At the PBE+D3(BJ) level, a two-dimensional crystal of In6 S1 Se2 Te6 (at the lattice parameters of Sb$_6$SSe$_2$Te$_6$) shows a density of states within about 0.2 eV of the Fermi level of 0.344 states/eV per atom. According to GGA-PBE, NbO2 (I41/amd) (-0.5% biaxial strain in the (001) plane) has a density of states within about 0.2 eV of the Fermi level of 0.254 states/eV per atom, an energy relative to the unstrained cell of 1.363 meV/atom and a mean in-plane stress, positive in tension of -3.451 GPa. According to DFT-LDA, Al3 Ir1 (No. 12) has a density of states within about 0.2 eV of the Fermi level of 0.309 states/eV per atom. At the GGA-PBE level, Al1 Au1 In2 Sb4 (No. 115) shows a density of states within about 0.2 eV of the Fermi level of 0.451 states/eV per atom. At the AM05 level, Ta2MoCN2 (Amm2) shows a density of states within about 0.2 eV of the Fermi level of 0.179 states/eV per atom. At the PW91 level, Au1 Co1 Sn8 (No. 21) (at the lattice parameters of PdAuSn$_8$) shows a density of states within about 0.2 eV of the Fermi level of 0.457 states/eV per atom. According to RPBE, As1 In3 N1 P1 (No. 156) has a density of states within about 0.2 eV of the Fermi level of 0.118 states/eV per atom. At the RPBE level, C1 Hf1 W1 Zr1 (No. 187) shows a density of states within about 0.2 eV of the Fermi level of 0.897 states/eV per atom. At the r²SCAN level, Al2 Ni1 Rh1 (No. 123) shows a density of states within about 0.2 eV of the Fermi level of 0.405 states/eV per atom and a mean Fermi velocity of 4.916 10⁵ m/s. At the GGA-PBE level, TiMo3N4 (P-3m1) shows a density of states within about 0.2 eV of the Fermi level of 0.437 states/eV per atom. At the GGA-PBE level, C5 Nb1 Ta2 V2 (No. 8) (+1.2% [100]/[010] shear strain) shows a density of states within about 0.2 eV of the Fermi level of 0.369 states/eV per atom, an energy relative to the unstrained cell of 1.233 meV/atom and a shear stress of 2.885 GPa. At the r²SCAN level, SnCdSeTe (P4/mmm) (on the lattice of SnGeSeTe) shows a density of states within about 0.2 eV of the Fermi level of 0.178 states/eV per atom and a mean Fermi velocity of 7.602 10⁵ m/s. At the GGA-PBE level, Co1 Ni1 Si3 Ti1 (No. 160) (under biaxial strain of -2% in the (0001) plane) shows a density of states within about 0.2 eV of the Fermi level of 0.424 states/eV per atom, an energy relative to the unstrained cell of 9.117 meV/atom and a mean in-plane stress, positive in tension of -5.344 GPa. According to GGA-PBE, Ti2SiGe3 (C2) (-0.5% uniaxial strain along [001]) has a density of states within about 0.2 eV of the Fermi level of 0.366 states/eV per atom, an energy relative to the unstrained cell of 0.377 meV/atom and a uniaxial stress, positive in tension of -1.257 GPa. According to GGA-PBE, Mn2P (P-62m) has a density of states within about 0.2 eV of the Fermi level of 0.875 states/eV per atom, a spin polarisation near the Fermi level of 49.10 % and a largest spin moment on one atom of 2.606 μB. Experimentally, it has an ordered moment of 0.84 μB (powder, for Mn, neutron diffraction). According to SCAN, niobium carbide (No. 225) (at the lattice parameters of VC) has a density of states within about 0.2 eV of the Fermi level of 0.277 states/eV per atom and a mean Fermi velocity of 10.04 10⁵ m/s.